| crystal | space group | case | method | result | expt. |
|---|---|---|---|---|---|
| SrMg2Ge2 | I4/mmm | - | DFT-r2SCAN | cell volume per atom 23.4 Å^3/atom | - |
| CsMnO2(OH) | Cmcm | - | r²SCAN+U | formation enthalpy -1.59 eV atom⁻¹ | - |
| orthorhombic RbCoO2 | No. 40 | transition: Néel | r²SCAN linear response, mean field | Néel temperature in the mean-field approximation (linear response) 836 K | - |
| orthorhombic CsMnFeS3 | No. 20 | - | DFT-HSE06 | theoretical band gap 1.78 eV | - |
| rhombohedral LaFeReO6 | No. 146 | - | the learned potential PET-OMATPES, at its own relaxed structure and not DFT's | V0 (MLIP-relaxed structure) 12.51 Å^3/atom; MLIP formation energy (MLIP-relaxed structures) -2.220 eV atom⁻¹; machine-learned force field energy above the hull of competing phases at MLFF-optimised geometries 32 meV atom⁻¹ | - |
| tetragonal ZnBr6 | No. 88 | - | DFT-PBE | theoretical density 1.42 g cm⁻³; formation energy ΔEcp relative to the most competing phases -6 meV atom⁻¹; cohesive energy 1.74 eV atom⁻¹ | - |
| HfSn2O6 | P-31m | - | DFT-r2SCAN | total magnetic moment per atom 0.00 Bohr magnetons per atom | - |
| tetragonal Rb2KVCl5 | No. 123 | - | DFT-PBEsol | cell volume per atom 28.5 Å^3/atom | - |
| tetragonal Zr2VH6 | No. 129 | - | DFT-r2SCAN | total magnetic moment per atom 0.00 Bohr magnetons per atom | - |
| monoclinic CsKFe2Se4 | No. 5 | - | DFT-r2SCAN | largest site-resolved magnetic moment 3.36 μB; saturation magnetization 0.00 T; min(E_non-FM) − EFM -553 meV per magnetic atom | - |
| rhombohedral KPt2Sn2 | No. 166 | - | rev-vdW-DF2 | total magnetic moment per atom 0.00 Bohr magnetons per atom | - |
| delafossite LaCuO2 | - | - | r²SCAN+D4 | theoretical direct gap Eg^dir 2.74 eV | - |
| tetragonal Cs9I4Cl5 | No. 139 | - | DFT-PBE | theoretical density 2.09 g cm⁻³; formation energy ΔEcp relative to the most competing phases 67 meV atom⁻¹; cohesive energy 2.79 eV atom⁻¹ | - |
| orthorhombic hafnium(IV) nitride | No. 62 | - | DFT-r2SCAN | cell volume per atom 11.5 Å^3/atom | Hf3N4 (I-43d): volume 10.75 Å³/atom (diffraction) |
| orthorhombic thallium manganese chloride | No. 62 | - | r²SCAN+U+rVV10 | max. AM spin splitting 0.13 eV; average altermagnetic spin splitting 0.009 eV; energy gain of the most stable altermagnetic configuration over the lowest non-altermagnetic one 0.0 meV per magnetic atom | - |
| lutetium cobaltite perovskite | No. 62 | - | DFT-PBE | theoretical band gap 0.46 eV | - |
| tetragonal Na2Fe2OSe2 | No. 139 | - | DFT-r2SCAN | cell volume per atom 17.4 Å^3/atom | - |
| Tl3SeF | R-3 | - | vdW-DF-cx | formation enthalpy -0.79 eV atom⁻¹ | - |
| tetragonal KBaAs | No. 129 | - | DFT-PBE | cell volume per atom 44.0 Å^3/atom | - |
| monoclinic TlMgScS3 | No. 10 | - | r²SCAN+rVV10 | formation enthalpy -1.60 eV atom⁻¹ | - |
| YMn6Sn5Ge | P-6m2 | - | DFT-r2SCAN | formation enthalpy -0.21 eV atom⁻¹ | - |
| cubic Rb2KMoF6 | No. 225 | - | DFT-HSE06 | theoretical band gap 3.76 eV | - |
| tetragonal W2NiC2 | No. 139 | NM calculation | DFT-r2SCAN | formation enthalpy 0.16 eV atom⁻¹ | - |
| NiWN2 | P63/mmc | - | DFT-r2SCAN | theoretical density 11.81 g cm⁻³; formation energy ΔEcp relative to the most competing phases 94 meV atom⁻¹; cohesive energy 5.81 eV atom⁻¹ | - |
| CsCl-type CeMg | - | - | DFT-PBE | largest site-resolved magnetic moment 0.97 μB; saturation magnetization 0.00 T; absolute value of the spin polarization at EF 0.0 %; min(E_non-FM) − EFM -43 meV per magnetic atom | ordered moment 1.85 μB (CsCl type, for Ce, 4.2 K) |
| hexagonal Rb2Pt | No. 194 | - | DFT-r2SCAN | formation enthalpy 0.00 eV atom⁻¹ | - |
| orthorhombic Cs2MnFeCl6 | No. 38 | - | r²SCAN+rVV10 | total magnetic moment per atom 0.00 Bohr magnetons per atom | - |
| NaOCN | R3m | - | DFT-r2SCAN | high-frequency dielectric constant 2.14; lowest zone-center optical phonon frequency 123 cm-1; maximum zone-center phonon frequency with LO-TO splitting 2342 cm-1 | - |
| PbThCl6 | F222 | - | DFT-PBE | total magnetic moment per atom 0.00 Bohr magnetons per atom | - |
| monoclinic Cr2GeO5 | No. 15 | - | r²SCAN+U | largest site-resolved magnetic moment 2.33 μB; saturation magnetization 0.00 T; min(E_non-FM) − EFM -44 meV per magnetic atom | - |
| CaCO3 | P41 | - | DFT-r2SCAN | theoretical density 2.74 g cm⁻³; formation energy ΔEcp relative to the most competing phases 61 meV atom⁻¹; cohesive energy 6.02 eV atom⁻¹ | CaCO3 (R-3c): cohesive energy 5.916 eV per atom; CaCO3 (trigonal (marble), R-3c): density 2.71 g/cm³ |
| tetragonal YPt2Si2 | No. 129 | compare: elements | DFT (LDA) | volume in the local-density approximation 16.55 Å^3/atom; E_f (LDA) -1.171 eV atom⁻¹ | - |